Simulation summary

[rev-vdW-DF2] Au9Ag2CuIn3 (P3m1), at p = 8 GPa: density of states within about 0.4 eV of the Fermi level = 0.310 states/eV per atom
[DFT (r2SCAN)] ordered Ga0.5Al0.5Sb (P3m1): volume = 29 Å³/atom
[EAM (force field)] CsCl-type TiFe, (001)-plane biaxial strain: +3.6%: energy relative to the unstrained cell = 14.82 meV/atom, mean in-plane stress, positive in tension = 4.785 GPa
[SevenNet-l3i5 (machine-learned potential)] CaMg2Bi2 (P-3m1): shear modulus (Hill average) = 12.97 GPa, Young's modulus (Hill average) = 34.67 GPa, elastic constant C11 = 51.24 GPa, elastic constant C12 = 28.73 GPa, elastic constant C13 = 25.65 GPa, elastic constant C33 = 55.70 GPa
[HSEsol] CrS2 (P-3m1): net magnetic moment = 0.7 μB/atom
[DFT-PBE] InBSb2 (R3m) (remark: without LO-TO splitting): highest zone-center phonon frequency = 510 cm-1
[hybrid DFT (HSE06)] SrCaPbTiO6 (I-4), -2.25% biaxial strain in the (001) plane: calculated smallest direct gap = 3.203 eV
[DFT-PBE] α-tin: Poisson's ratio (Hill average) = 0.261, Vickers hardness (empirical estimate) = 3.104 GPa, longitudinal speed of sound in a polycrystal = 3.447 km/s, transverse speed of sound in a polycrystal = 1.960 km/s, elastic Debye temperature = 194.9 K; vs measured: Debye temperature = 210 K (gray); Sn (I41/amd): Vickers hardness = 0.049 GPa, longitudinal speed of sound = 3380 m/s (293 K), transverse speed of sound = 1670 m/s (298 K, rolled); Sn (tetragonal, I41/amd): Poisson's ratio = 0.33 (298 K)
[DFT-PBEsol] Cu2InAlO4 (C2/m), +0.5% [100] uniaxial strain: lattice constant a = 11.56 Å, lattice constant b = 3.044 Å, lattice constant c = 5.405 Å, density = 5.879 g/cm³, mean distance to the nearest neighbour = 1.889 Å, shortest distance from Al to its first shell of neighbours = 1.912 Å
[DFT-PBEsol] InGa2Al2N5 (R3m), (11-20)-plane biaxial strain: -2.4%: calculated smallest direct gap = 1.020 eV
[DFT-PBE] DyCo4Al8 (I4/mmm): lattice constant a = 8.530 Å, lattice constant c = 5.102 Å
[HSE06@PBE] cubic BaZrO3 (Pm-3m), on the lattice of PbZrO3: calculated smallest direct gap = 5.334 eV; vs measured: unstrained BaZrO3 (cubic perovskite, Pm-3m): smallest direct gap = 4.86 eV (UV-visible transmittance)
[DFT-PBE] Ta2NbRu3 (P4/mmm): density of states within about 0.2 eV of the Fermi level = 0.767 states/eV per atom
[SCAN] MgAg2In (Fm-3m): density of states within about 0.2 eV of the Fermi level = 0.192 states/eV per atom, mean Fermi velocity = 14.90 10⁵ m/s
[rigid-ion Morse (force field)] Ba3Zr2SnO9 (P4/mmm): elastic constant C44 = 87.12 GPa, Poisson's ratio (Hill average) = 0.254, longitudinal speed of sound in a polycrystal = 6.851 km/s, transverse speed of sound in a polycrystal = 3.934 km/s, elastic Debye temperature = 532.9 K
[DFT-PBEsol] InNbC2 (P3m1), P3m1 order with 25% unlike pairs: volume = 15 Å³/atom